Compound & Space group & System & Method & Remark & Result & lab value \\
\hline
C$_{20}$H$_{17}$N$_{3}$O$_{3}$ & No. 1 & at 1.5 GPa & optB86b-vdW & - & computed lowest direct band-gap energy E$_{dir}$ 2.904 eV & - \\
TeO$_{2}$ & No. 43 & - & r2SCAN meta-GGA & doubtful: it relaxed to a cell whose proportions differ from the given one's by over 8% & mean atomic volume 15.8 Å³/atom & TeO2 (P41212): volume 14.70 Å³/atom (diffraction) \\
Ba$_{2}$SiSSe$_{3}$ & No. 11 & - & GLLB-SC & doubtful & hole conductivity effective mass (directional harmonic mean) 0.567 m_e & - \\
Al2PoTe2 & Imm2 & - & r2SCAN meta-GGA & - & mean atomic volume 33.5 Å³/atom & - \\
As$_{2}$SSe$_{2}$ & No. 12 & - & MN12-SX & doubtful & strong-absorption onset (α = 10 μm⁻¹) 1.702 eV & - \\
CdRb$_{2}$GeSe$_{4}$ & No. 82 & on the lattice of K2CdGeSe4 & DFT (PBEsol) & - & computed lowest direct band-gap energy E$_{dir}$ 1.549 eV & - \\
Zr4Ir2Co & R-3m & at 16 GPa & r2SCAN meta-GGA & - & D(E) averaged from about 0.2 eV below to about 0.2 eV above E$_{F}$ 0.525 states/eV per atom; spin polarisation near the Fermi level 27.05 %; maximum spin magnetic moment on a single atom 1.420 μ_B & - \\
CAuClSe & No. 63 & -1% biaxial strain in the (010) plane & r2SCAN+D3(BJ) & - & hole conductivity effective mass (directional harmonic mean) 1.120 m_e & - \\
ZrAg$_{2}$Ba$_{2}$Se$_{4}$S & No. 8 & - & DFT (PBEsol) & - & a 13.24 angstrom; unit-cell edge length b 4.068 angstrom; length of lattice vector c 10.74 angstrom; ρ$_{calc}$ 6.107 g/cm3; avg. NN distance r$_{NN}$ 2.728 angstrom; conventional unit cell angle β 119.1 ° & - \\
Bi$_{2}$Sc$_{2}$K$_{2}$S & No. 139 & - & r2SCAN-L & doubtful: it includes the strain energy of another functional's geometry & E$_{form}$ -1.08 eV per atom & - \\
SnW$_{2}$Te$_{4}$Se$_{2}$ & No. 156 & - & DFT-LDA & - & D(E) averaged from about 0.2 eV below to about 0.2 eV above E$_{F}$ 0.193 states/eV per atom & - \\
Se3Te2 & Cc & +2.4% biaxial strain in the (001) plane & rev-vdW-DF2 & - & mean atomic volume 36.0 Å³/atom & - \\
BrI & No. 63 & -1% biaxial strain in the (001) plane & optPBE-vdW & doubtful: it relaxed to a cell whose proportions differ from the given one's by over 8% & average electron effective mass 0.86 m_e & - \\
N-Nb2O5 & C2/m & - & DFT (PBEsol) & - & minimum optical phonon frequency ω$_{min}$ at the Γ point (imaginary modes negative) -50.13 cm^-1 & - \\
SnAlTe$_{3}$ & No. 162 & - & rev-vdW-DF2 & - & E$_{form}$ -0.22 eV per atom & - \\
RhNi$_{3}$Y$_{2}$B$_{4}$C$_{2}$ & No. 21 & - & r2SCAN meta-GGA & - & ρ$_{calc}$ 6.526 g/cm3; avg. NN distance r$_{NN}$ 1.869 angstrom; a 5.048 angstrom; unit-cell edge length b 10.47 angstrom; length of lattice vector c 5.047 angstrom; average distance from the Ni site to its 4 nearest neighbors 2.099 angstrom & - \\